Ge3Si3N8 (space group R3), neutral Ge vacancy, 28-atom cell
functional: PBE
remark: doubtful
largest spin moment on one atom: 0.490 μB

Bi4S3Te3 (space group P1), neutral vacant Te site (Va_Te) (next to 6 Bi), 30-atom cell
functional: PBE+D3(BJ)
theoretical widest gap near the Fermi level: 0.368 eV
theoretical gap between filled and empty levels: 0.368 eV
experiment: undoped Bi2Te1.5S1.5 (alloy, R-3m): band gap 0.2 eV (ARPES at 10-80 K)

Al2ScGaN4 (space group Cm)
functional: PBEsol
static dielectric constant: 32.3

GaAlP2 (space group P3m1), neutral Al vacancy, 36-atom cell, from the pure elements
functional: PBEsol
formation energy: 4.85 eV

Mg3ZnO4 (space group Pm-3m)
functional: PBE0
remark: doubtful: it includes the strain energy of another functional's geometry
energy of mixing from MgO and ZnO in the Fm-3m structure: -3.045 meV/atom

WMo (space group P21/m), (001) surface, 15.6 Å film
functional: LDA
remark: doubtful: it includes the strain energy of another functional's geometry
surface energy: 3.39 J/m²

In5P3Sb2(11-20) slab (space group R3m), 4.3 Å film
functional: PET-OMAD-S (machine-learned potential)
surface energy: 0.44 J/m²

Ge2N2O (space group Cmc21), (010) surface, 8.8 Å film
functional: HSE06
theoretical band gap: 2.95 eV

InGa3As4 (space group R3m), neutral As-on-In antisite, 32-atom cell
functional: PBEsol
remark: doubtful
net spin moment of the cell: 0.187 μB
largest spin moment on one atom: 0.028 μB

Mn3Ir2Al3 (space group P-6m2)
functional: optB88-vdW
remark: doubtful: the average over energy may be far from the value at the Fermi level itself, and can even change the other way
spin polarisation near the Fermi level: -16.87 %

BaSr (space group Pm-3m), Na at the Ba position (Na_Ba), 1 in 16
functional: MACE-MPA-0 (machine-learned potential)
substitution energy: 0.18 eV

GeC3O8 (space group C2), N at the O position (N_O) (site 4 of 4), 12.5% N
functional: PBEsol
net spin moment of the cell: 1 μB
largest spin moment on one atom: 0.435 μB

Cd2SSe (space group Pmc21), (010) surface, 14.6 Å film
functional: PBEsol
ionization potential: 5.69 eV

In5AlP6 (space group P1), neutral vacant In site (Va_In) (site 2 of 5), 24-atom cell, from the pure elements
functional: PW91
remark: doubtful: it includes the strain energy of another functional's geometry
formation energy: 3.62 eV

Sr2Pb3(100) slab (space group P4/mbm), 8.4 Å film
functional: optB88-vdW
work function: 3.42 eV

Mo3S4Se2 (space group Cm), sheet, 2 layers
functional: PBE+D3(BJ)
mean distance to the nearest neighbour: 2.426 Å
height between the outermost atoms: 9.694 Å
mean spacing of the layers: 6.220 Å